DFT results

[DFT (r2SCAN)] monoclinic HfO2 (space group P21/c): ΔH_f = -3.8 eV atom⁻¹ [measured: formation enthalpy = -1144 kJ/mol (monoclinic)]
[r2SCAN+D3] CsBi4Te6 (space group C2/m): ΔH_f = -0.4 eV atom⁻¹
[DFT-PBEsol] β-KBH4: ΔH_f = -0.4 eV atom⁻¹ [measured: KBH4 (Fm-3m): formation enthalpy = -220 kJ/mol]
[BEEF-vdW, with its ensemble's spread] PdSn2 (space group I41/acd): ΔH_f = -0.3 eV atom⁻¹ [measured: formation enthalpy = -150 kJ/mol (at 300 K, by direct drop calorimetry)]
[hybrid DFT (HSE06)] rock-salt HfC: ΔH_f = -1.0 eV atom⁻¹ [measured: formation enthalpy = -52.3 kcal/mol (298 K)]
[PET-MAD (a learned potential that was trained on r2SCAN), at its own relaxed structure and not DFT's] InI (space group Cmcm): ΔH_f = -0.5 eV atom⁻¹ [measured: formation enthalpy = -116.3 kJ/mol (298 K)]
[BEEF-vdW, with its ensemble's spread] HoPt3 (space group Pm-3m): ΔH_f = -1.0 eV atom⁻¹
[r2SCANh] FeTe2O5Br (space group P2_1/c): ΔH_f = -1.2 eV atom⁻¹
[RPA] NaFeO2 (space group Pna2_1), lattice parameters and atomic positions from r2SCAN+U (remark: from ferromagnetic bcc Fe and O₂ molecules): ΔH_f = -1.8 eV atom⁻¹ [measured: formation enthalpy = -698.3 kJ/mol, or -1.809 eV/atom (orthorhombic, 298 K)]
[revTPSS] Fe2MnSi (space group Fm-3m): ΔH_f = -0.4 eV atom⁻¹
[rev-vdW-DF2] BiVO2(SeO3)2 (space group P2_1/c): ΔH_f = -1.4 eV atom⁻¹
[DFT (r2SCAN)] antifluorite Be2C: ΔH_f = -0.3 eV atom⁻¹ [measured: formation enthalpy = -116.97 kJ/mol, or -0.4041 eV/atom (298 K)]
[RPA] griceite (LiF), geometry: r2SCAN: ΔH_f = -3.2 eV atom⁻¹ [measured: formation enthalpy = -144.7 kcal/mol, or -3.137 eV/atom (298 K)]
[r2SCAN+D4] perovskite RbCoF3: ΔH_f = -2.6 eV atom⁻¹
[r2SCAN+D4] monoclinic B2S3 (space group P2_1/c): ΔH_f = -0.5 eV atom⁻¹ [measured: formation enthalpy = -252.3 kJ/mol (monoclinic, 298 K)]
[PET-MAD (a learned potential that was trained on r2SCAN), at its own relaxed structure and not DFT's] Rb2CO3 (space group P2_1/c): ΔH_f = -1.9 eV atom⁻¹ [measured: formation enthalpy = -1136 kJ/mol (298 K)]
[PET-OMat (a learned potential that was trained on PBE), at its own relaxed structure and not DFT's] Mn3B4 (space group Immm): ΔH_f = -0.4 eV atom⁻¹ [measured: formation enthalpy = -236.4 kJ/mol (orthorhombic, 298 K)]
[revPBE] rock-salt YS: ΔH_f = -1.9 eV atom⁻¹
[HSE06+D3] defect chalcopyrite HgIn2Se4: ΔH_f = -0.6 eV atom⁻¹
[revPBE+D3] VOCl (space group Pmmn): ΔH_f = -1.7 eV atom⁻¹ [measured: formation enthalpy = -138.4 kcal/mol, or -2.001 eV/atom (298 K)]
[DFT (r2SCAN)] ICl (space group P2_1/c): ΔH_f = -0.2 eV atom⁻¹ [measured: formation enthalpy = -8 kcal/mol (298 K)]
[r2SCANh] NaCl-type SrSe: ΔH_f = -2.4 eV atom⁻¹ [measured: formation enthalpy = -385.8 kJ/mol (298 K)]
[DFT (LDA)] KAg11V4O16 (space group Pbca): ΔH_f = -1.4 eV atom⁻¹
[revPBE] Pd3Pb (space group Pm-3m): ΔH_f = -0.3 eV atom⁻¹ [measured: formation enthalpy = -0.307 eV per atom (give or take 0.032, by direct synthesis calorimetry)]
[BEEF-vdW] Ba4B11O20F (space group Cmc2_1): ΔH_f = -2.7 eV atom⁻¹
[r2SCAN+D3] orpiment (As2S3) (space group P21/c): ΔH_f = -0.2 eV atom⁻¹ [measured: formation enthalpy = -88.7 kJ/mol, or -0.184 eV/atom (orpiment, single crystal, 298 K)]
[DFT-PBE] InSb2Se4Br (space group C2/m): ΔH_f = -0.4 eV atom⁻¹
[r2SCAN0] LaIn3 (space group Pm-3m): ΔH_f = -0.7 eV atom⁻¹ [measured: formation enthalpy = -209 kJ/mol (AuCu3 type, 298 K, calorimetry)]
[vdW-DF2] D024 ZrPd3 (space group P6_3/mmc): ΔH_f = -0.8 eV atom⁻¹ [measured: formation enthalpy = -338 kJ/mol]
[BLYP] rock-salt YbAs: ΔH_f = -1.1 eV atom⁻¹ [measured: formation enthalpy = -61.8 kcal/mol (NaCl structure)]
[DFT (LDA)] CsMnBr3 (space group P6_3/mmc): ΔH_f = -1.1 eV atom⁻¹
[PBE+D3] Cd4As2I3 (space group Pa-3): ΔH_f = -0.3 eV atom⁻¹